At the GGA-PBE level, Sn2Fe3Cr3 in P-6m2 (-1% uniaxial strain along [0001]) shows a net magnetic moment μ of 0.89 μB/atom.

At the GGA-PBEsol level, In2SbCl in Pmn21 (+1% uniaxial strain along [010]) shows a lattice parameter a of 4.517 angstrom, a b-axis length of 9.338 angstrom, a unit-cell edge length c of 5.474 angstrom, a crystal density of 5.565 g/cc, a mean distance to the closest neighbouring atom of 2.706 angstrom and a d_min(In–first shell) of 2.598 angstrom.

At the GGA-PBEsol level, Fe3CoB4 in Pm shows a density of states N(E) averaged over approximately EF ± 0.2 eV of 0.702 states/eV per atom, a spin polarization near the Fermi level of -72.57 % and a maximum local spin moment of 1.245 μB.

At the revPBE level, Al2GaP2As in Imm2 shows an atomic volume of 22.2 Å³ per atom.

According to DFT-LDA, Fe2VTi in P4/mmm (+3.6% uniaxial strain along [001]) has a calculated electronic band gap of 0.00 eV.

At the PET-MAD-S 1.6 (machine-learned potential) level, In2Cu2SSe3 in C2 (remark: without LO-TO splitting) shows a highest-frequency Γ mode without LO–TO splitting of 290 cm-1.

In the lab, LaZn (Pm-3m) shows a formation enthalpy of -60 kJ/mol (give or take 0.053, at 298 K, by solution calorimetry in tin). At the SevenNet-l3i5 (machine-learned potential) level, LaZn in Pm-3m shows a heat of formation of -0.33 eV atom⁻¹.

At the HSE06@PBE level, an ultrathin sheet of lead(II) oxide (PbO) (+1% biaxial strain in its plane) shows a valence band maximum below the vacuum level of 5.44 eV.

In the lab, unstrained VN (NaCl type, Fm-3m) shows a band gap of 0 eV (a metal, no gap). According to revPBE, vanadium nitride (VN) in Fm-3m (on the lattice of NbN) has a calculated electronic band gap of 0.00 eV.

As measured, unstrained Si (4-layer polytype, P63/mmc) has a band gap of 1.2 eV (optical transmission). At the SCC-DFTB (tight binding) level, lonsdaleite silicon (-1.2% uniaxial strain along [1-100]) shows a calculated electronic band gap of 1.24 eV.

At the r²SCAN level, NiCdO2 in R-3m shows a net magnetic moment μ of 0.00 μB/atom.

At the BLYP level, Mg2SO in P4/mmm (-1% biaxial strain in the (001) plane) shows an atomic volume of 14.5 Å³ per atom.

At the GGA-PBE level, Ni7Co2Fe2Cu in P-4m2 shows a density of states N(E) averaged over approximately EF ± 0.4 eV of 0.960 states/eV per atom, a spin polarization near the Fermi level of -55.20 % and a maximum local spin moment of 2.639 μB.

According to GGA-PBEsol, barium ditelluride (BaTe2) in I4/mcm (+2% biaxial strain in the (001) plane) has a strain along the (001) plane normal of -1.772 %.

At the HSE level, Ti3HfO8 in C222 (+2.25% uniaxial strain along [100]) shows a calculated minimum direct energy gap of 3.696 eV.

According to PET-OMat-S (machine-learned potential), AgAlTe2 in Pm (remark: without LO-TO splitting) has a highest-frequency Γ mode without LO–TO splitting of 332 cm-1.

In experiments on Ta3Si (P42/n), the formation enthalpy is -36.9 kcal/mol, or -0.4 eV/atom (298 K). At the PET-OMat-S (machine-learned potential) level, A15 Ta3Si in Pm-3n shows a heat of formation of -0.27 eV atom⁻¹.

At the GGA-PBEsol level, Zn2Pb2S3Se in P3m1 shows a crystal density of 5.714 g/cc, a mean distance to the closest neighbouring atom of 2.474 angstrom, a lattice parameter a of 3.889 angstrom, a unit-cell edge length c of 15.99 angstrom and a mean bond length between the Pb site and its 4 nearest neighbours of 2.889 angstrom.

According to PBE+D3, MgHgZn2Te4 in P-4m2 has an electron band mass of 0.09 mₑ.

At the DFT-LDA level, AgBiPI in R3m (remark: doubtful) shows an elastic stiffness coefficient c44 of 12.76 GPa, a Poisson's ratio from the Hill-averaged bulk and shear moduli of 0.388, a longitudinal sound velocity vl (polycrystalline) of 3.128 km/s, a vt (polycrystal) of 1.337 km/s and a ΘD (elastic) of 153.1 K.

Experiment gives Mg2Si (Fm-3m) a band gap of 0.8 eV (approximate value). According to B3LYP, Mg2Si in Fm-3m has a calculated electronic band gap of 1.13 eV.

At the HSE06@PBE level, Al4N3F3 in C2 (+2% biaxial strain in the (001) plane) shows a calculated electronic band gap of 4.12 eV.

At the GGA-PBE level, InGaPSb in R3m shows a heat of formation of -0.08 eV atom⁻¹.

According to DFT-LDA, CaPd2As2 in I4/mmm (-1.5% biaxial strain in the (001) plane) has a density of states N(E) averaged over approximately EF ± 0.2 eV of 0.407 states/eV per atom.